PET-MAD-S 1.6 (machine-learned potential) predicts that Cl1 Cs2 F1 (R-3m) has an elastic constant C44 of 13.75 GPa.

DFT-PBE predicts that rhombohedral bismuth has an elastic constant C44 of 7.34 GPa and a highest zone-centre vibration of the computed cell of 101.0 cm⁻¹. In experiments on it, the C44 is 11.3 GPa (single crystal, 293 K, ultrasonic).

PET-OMAD-S (machine-learned potential) predicts that TaNb3Si2C6 (P3m1) has an elastic constant C44 of 42.22 GPa, a Poisson's ratio (Hill average) of 0.346, a longitudinal speed of sound in a polycrystal of 6.796 km/s, a transverse speed of sound in a polycrystal of 3.295 km/s and an elastic Debye temperature of 471.6 K.

MACE-MPA-0 (machine-learned potential) gives CoPtCu2 (P4mm) an elastic constant C44 of 102.9 GPa, a Poisson's ratio (Hill average) of 0.308, a longitudinal speed of sound in a polycrystal of 4.598 km/s, a transverse speed of sound in a polycrystal of 2.422 km/s and an elastic Debye temperature of 344.3 K.

PET-OMat-S (machine-learned potential) gives Ba1 S1 Sb2 Ti2 (P4/mmm) an elastic constant C44 of 20.89 GPa.

Stillinger-Weber (force field) gives Hg1 S1 Te2 Zn2 (P3m1) an elastic constant C44 of 20.53 GPa, a Poisson's ratio (Hill average) of 0.351, a longitudinal speed of sound in a polycrystal of 3.925 km/s, a transverse speed of sound in a polycrystal of 1.883 km/s and an elastic Debye temperature of 210.9 K.

DFT-PBEsol predicts that tellurium-I (remark: doubtful) has an elastic constant C44 of 45.55 GPa, a Poisson's ratio (Hill average) of 0.236, a longitudinal speed of sound in a polycrystal of 3.203 km/s, a transverse speed of sound in a polycrystal of 1.884 km/s and an elastic Debye temperature of 195.7 K. As measured, it has a C44 of 31.4 GPa (trigonal, single crystal), a Poisson's ratio of 0.33 (hexagonal), a longitudinal speed of sound of 2.61 km/s, a transverse speed of sound of 1.41 km/s (polycrystal, 98% dense, ultrasonic pulse-echo) and a Debye temperature of 153 K (trigonal).

MACE-MPA-0 (machine-learned potential) predicts that In1 Na1 O1 (P4/mmm) has an elastic constant C44 of 31.78 GPa, a Poisson's ratio (Hill average) of 0.244, a longitudinal speed of sound in a polycrystal of 4.691 km/s, a transverse speed of sound in a polycrystal of 2.730 km/s and an elastic Debye temperature of 352.5 K.

rev-vdW-DF2 predicts that Hf1 Pt1 Si1 (F-43m) has an elastic constant C44 of 81.09 GPa, a Poisson's ratio (Hill average) of 0.326, a longitudinal speed of sound in a polycrystal of 4.640 km/s, a transverse speed of sound in a polycrystal of 2.357 km/s and an elastic Debye temperature of 296.4 K.

MACE-MPA-0 (machine-learned potential) predicts that trirutile Al2TeO6 has an elastic constant C44 of 128.8 GPa, a Poisson's ratio (Hill average) of 0.262, a longitudinal speed of sound in a polycrystal of 8.368 km/s, a transverse speed of sound in a polycrystal of 4.755 km/s and an elastic Debye temperature of 731.9 K.

DFT (r2SCAN) predicts that CoTi (Pm-3m) has an elastic constant C44 of 91.71 GPa, a largest spin moment on one atom of 1.392 μB, a Poisson's ratio (Hill average) of 0.267, a longitudinal speed of sound in a polycrystal of 6.480 km/s, a transverse speed of sound in a polycrystal of 3.656 km/s and an elastic Debye temperature of 510.7 K. When it is measured, the C44 is 68 GPa (rectangular parallelepiped resonance) and the Debye temperature is 400 K (from elastic constants, quoted from Siethoff).

MACE-MPA-0 (machine-learned potential) gives Co1 Fe2 Ni1 (P4/mmm) an elastic constant C44 of 111.0 GPa.

PET-OMat-S (machine-learned potential) predicts that Co1 Ni2 Ru1 Si8 (P4mm) has an elastic constant C44 of 64.86 GPa.

PET-OMAD-S (machine-learned potential) predicts that Nb1 Si3 V4 (I4/mcm) has an elastic constant C44 of 78.02 GPa, a Poisson's ratio (Hill average) of 0.265, a longitudinal speed of sound in a polycrystal of 7.391 km/s, a transverse speed of sound in a polycrystal of 4.177 km/s and an elastic Debye temperature of 582.2 K.

revTPSS predicts that copper (Fm-3m) has an elastic constant C44 of 106.6 GPa, a Poisson's ratio (Hill average) of 0.333, a longitudinal speed of sound in a polycrystal of 5.325 km/s, a transverse speed of sound in a polycrystal of 2.662 km/s and an elastic Debye temperature of 397.4 K. Measurements on it find a C44 of 75.39 GPa (single crystal, 300 K), a Poisson's ratio of 0.33 (fcc, polycrystal), a longitudinal speed of sound of 5.01 km/s (298 K), a transverse speed of sound of 2.325 km/s (polycrystal, 295 K) and a Debye temperature of 310 K (fcc, X-ray diffraction).

rigid-ion Morse (force field) predicts that magnesium metagermanate (R32) has an elastic constant C44 of 87.82 GPa, a Poisson's ratio (Hill average) of 0.289, a longitudinal speed of sound in a polycrystal of 8.143 km/s, a transverse speed of sound in a polycrystal of 4.433 km/s and an elastic Debye temperature of 688.2 K. In the lab, MgGeO3 (ilmenite structure, R-3) shows a longitudinal speed of sound of 7.97 km/s (polycrystal) and a transverse speed of sound of 4.21 km/s (polycrystal).

DFT (r2SCAN) gives CsCl-type rhodium aluminide an elastic constant C44 of 122.2 GPa, a Poisson's ratio (Hill average) of 0.289, a longitudinal speed of sound in a polycrystal of 6.620 km/s, a transverse speed of sound in a polycrystal of 3.605 km/s and an elastic Debye temperature of 506.5 K.

PET-OMat-S (machine-learned potential) predicts that ordered HgS0.5Se0.5 (P3m1) has an elastic constant C44 of 13.37 GPa, a Poisson's ratio (Hill average) of 0.341, a longitudinal speed of sound in a polycrystal of 2.953 km/s, a transverse speed of sound in a polycrystal of 1.450 km/s and an elastic Debye temperature of 158.0 K.

SevenNet-l3i5 (machine-learned potential) predicts that ordered AlP0.5As0.5 (R-3m) has an elastic constant C44 of 47.02 GPa, a Poisson's ratio (Hill average) of 0.314, a longitudinal speed of sound in a polycrystal of 6.064 km/s, a transverse speed of sound in a polycrystal of 3.158 km/s and an elastic Debye temperature of 407.0 K.

PET-OMAD-S (machine-learned potential) predicts that niobium phosphide (P-6m2) has an elastic constant C44 of 170.1 GPa.

GFN1-xTB (tight binding) predicts that CuPt-ordered In2PAs (R3m) has an elastic constant C44 of 16.93 GPa, a Poisson's ratio (Hill average) of 0.353, a Vickers hardness (empirical estimate) of 2.949 GPa, a longitudinal speed of sound in a polycrystal of 4.105 km/s, a transverse speed of sound in a polycrystal of 1.954 km/s and an elastic Debye temperature of 217.5 K.

MACE-MPA-0 (machine-learned potential) gives Co4 Mg1 O5 (R3m) an elastic constant C44 of 38.64 GPa.

EAM (force field) predicts that Al2 Cu5 Pt1 (R-3m) has an elastic constant C44 of 26.48 GPa, a Poisson's ratio (Hill average) of 0.379, a longitudinal speed of sound in a polycrystal of 3.813 km/s, a transverse speed of sound in a polycrystal of 1.684 km/s and an elastic Debye temperature of 241.3 K.

DFT-PBEsol gives AuGaAl (F-43m) an elastic constant C44 of 40.54 GPa, a Poisson's ratio (Hill average) of 0.373, a longitudinal speed of sound in a polycrystal of 4.069 km/s, a transverse speed of sound in a polycrystal of 1.833 km/s and an elastic Debye temperature of 233.6 K.